crystal	space group	system	functional	remark	result	experiment
AlGa5P6	Cm, No. 8	-	revTPSS	doubtful: it includes the strain energy of another functional's geometry	enthalpy of formation -0.40 eV atom⁻¹	-
As2MgSn	-	(11-20) thin film, about 9 Å thick (on the ordered crystal's own axes), with Sb for the outermost As	PBE	-	average distance from each atom to its closest neighbor 2.617 Å; separation of the outermost nuclei along the surface normal 8.021 Å; separation between a replacement atom and the closest atom in the rest of the thin film 2.711 Å	-
CdCl2-type NiCl2	R-3m	-	LDA	-	maximum spin magnetic moment on a single atom 1.414 Bohr magnetons	ordered moment = 2.11 μB (for Ni)
AuCuSn2	P-3m1, No. 164	(11-20)-oriented surface, 6.3 Å film	PBEsol	-	surface energy 0.92 J m-2	-
rhombohedral S2W	-	free-standing 2D crystal, 2 layers	rev-vdW-DF2	doubtful	VBM depth below vacuum 5.45 eV	S2W (R3m): ionisation energy = 5.74 eV (film, 1 layer)
Al6In	C2/m, No. 12	(100)-oriented surface, 4.7 Å film	PBE	doubtful: it includes the strain energy of another functional's geometry	surface energy 0.77 J m-2	-
Al2AsP	P-4m2, No. 115	-	PBE	-	frequency of the highest optical mode at Γ in the computed cell 402.6 cm⁻¹	-
GeLi2PbS4	I-42m, No. 121	(100)-oriented surface, 6.5 Å film	r²SCAN	-	average distance from each atom to its closest neighbor 2.359 Å; slab thickness d between the centres of the outermost atoms 6.046 Å; minimum atomic pair distance r_min 2.186 Å	-